Computed values

When YSc₂In₂N₅(110) surface [I4/mmm, tetragonal] (9.3 Å thick) is calculated with vdW-DF3-opt2, the conduction band minimum below the vacuum level is 3.87 eV.
When a 2D sheet of SnZrBr₆ [C2/m, monoclinic] (2-layer stack) is calculated with HSE06+D3, the conduction band minimum below the vacuum level is 4.11 eV.
When the (11-20) surface of CdS [R3m] (10.3 Å film) is calculated with LDA, the conduction band minimum below the vacuum level is 4.61 eV. Experiment gives CdS (P63mc) an electron affinity of 4.8 eV (single crystal, photoemission).
We ran HSEsol on CsNiI₃(10-10) surface [P6₃/mmc, hexagonal] (13.7 Å thick) (remark: not the ground state) and found that its conduction band minimum below the vacuum level is 3.13 eV.
When Ba₄SbS₂(110) surface [Cmcm, orthorhombic] (8.9 Å thick) is calculated with r2SCAN, the conduction band minimum below the vacuum level is 1.86 eV.
When the (100) surface of CaFeO2Cl [C2/m] (9.4 Å film) is calculated with r2SCAN (remark: not the ground state), the conduction band minimum below the vacuum level is 5.08 eV.
We ran optB88-vdW on a sheet of Hf3Zr2SSe9 [Cm] (2 layers) and found that its conduction band minimum below the vacuum level is 5.38 eV.
We ran HSE06 on ordered Cd₀.₈Hg₀.₂Se₀.₂Te₀.₈(010) surface [Cm, monoclinic] (6.8 Å thick) and found that its conduction band minimum below the vacuum level is 3.66 eV.
We ran HSE06 on AgCd₂AlS₄(100) surface [I-42m, tetragonal] (14.3 Å thick) and found that its conduction band minimum below the vacuum level is 4.82 eV.
We ran HSE06 on a slab cut parallel to the (110) plane of Pb₃SnSe₄ (approximately 12 Å thick, {100} in cubic notation, with cadmium replacing the outermost tin) and found that its conduction band minimum below the vacuum level is 3.38 eV.
We ran r2SCAN+D3(BJ) on a 2D sheet of ordered W₀.₆Mo₀.₄SSe [Cm, monoclinic] (2-layer stack) (remark: doubtful) and found that its conduction band minimum below the vacuum level is 3.89 eV.
We ran HSE06 on a (110) film of Fr2Se (about 15 Å thick, with Cs for the outermost Fr) and found that its conduction band minimum below the vacuum level is 1.51 eV.
When a 2D sheet of Mg₂VI₆ [C2/m, monoclinic] (2-layer stack) is calculated with LDA, the conduction band minimum below the vacuum level is 3.62 eV.
When Fr₂MoOCl₅(100) surface [I4mm, tetragonal] (14.5 Å thick) is calculated with BEEF-vdW, the conduction band minimum below the vacuum level is 4.88 eV.
When BaIrAlO₆(11-20) surface [P312, trigonal] (5.1 Å thick) is calculated with HSE06, the conduction band minimum below the vacuum level is 4.78 eV.
When ordered Ba₀.₂₅Sr₀.₇₅S(110) surface [P4/mmm, tetragonal] (6.1 Å thick) is calculated with HISS, the conduction band minimum below the vacuum level is 1.28 eV.
When a 2D sheet of ErSeI [Pmmn, orthorhombic] (2-layer stack) is calculated with r2SCAN+D3(BJ) (remark: not the ground state), the conduction band minimum below the vacuum level is 5.53 eV.
We ran HSE12 on iron metagermanate clinopyroxene(001) surface [C2/c, monoclinic] (10.0 Å thick) (remark: doubtful: this k-mesh is coarse for a metal) and found that its conduction band minimum below the vacuum level is 4.00 eV.
When the (10-10) surface of RbAgF2 [R-3m] (7.1 Å film) is calculated with HSE06, the conduction band minimum below the vacuum level is 2.70 eV.
When Ca₃W₂N₆(101) surface [I4/mmm, tetragonal] (11.4 Å thick) is calculated with r2SCAN+SOC, the conduction band minimum below the vacuum level is 3.28 eV.
We ran HSE12 on CsSrSbBr₆(11-20) surface [P312, trigonal] (11.4 Å thick) (remark: doubtful: the cells may differ in a second way, such as a distortion that only some of them made, so their differences needn't come from the stated change) and found that its conduction band minimum below the vacuum level is 3.56 eV.
We ran r2SCAN+rVV10 on a 2D sheet of ordered MoSe₁.₇₅S₀.₂₅ [R3m, rhombohedral] (2-layer stack) (remark: doubtful) and found that its conduction band minimum below the vacuum level is 3.89 eV.
When the (001) surface of ZrP2O7 [Pnnm] (10.9 Å film) is calculated with r2SCAN, the conduction band minimum below the vacuum level is 5.15 eV.
When a 2D sheet of CoCl₃ (cobaltic chloride) is calculated with r2SCAN, the conduction band minimum below the vacuum level is 5.38 eV.
When P₄N₆O(010) surface [Pnnm, orthorhombic] (10.3 Å thick) is calculated with BLYP, the conduction band minimum below the vacuum level is 3.96 eV.
We ran TASK on SrCaGe(100) surface [P4/nmm, tetragonal] (17.1 Å thick) and found that its conduction band minimum below the vacuum level is 1.32 eV.
When Cs₃Ag₂Cl₃Br₂(100) surface [I4/mmm, tetragonal] (7.7 Å thick) is calculated with LDA, the conduction band minimum below the vacuum level is 2.93 eV.
We ran r2SCAN on a (11-20) slab of PbS (lead monosulfide) [P6₃/mmc, hexagonal] (4.1 Å thick) and found that its conduction band minimum below the vacuum level is 3.22 eV. In the lab, PbS (Fm-3m) shows an electron affinity of 4.6 eV (300 K).
We ran PBEsol on the (100) surface of K2PtSb2 [Cmcm] (13.8 Å film) and found that its conduction band minimum below the vacuum level is 2.54 eV.
When Cu₂ZnI₄(101) surface [I-42m, tetragonal] (21.3 Å thick) is calculated with sX-LDA, the conduction band minimum below the vacuum level is 3.39 eV.
When MgS₂(001) surface [Pa-3, cubic] (9.1 Å thick) is calculated with r2SCAN, the conduction band minimum below the vacuum level is 3.05 eV.
When the (110) surface of CaV3O8 [C2/m] (14.0 Å film) is calculated with r2SCAN, the conduction band minimum below the vacuum level is 4.75 eV.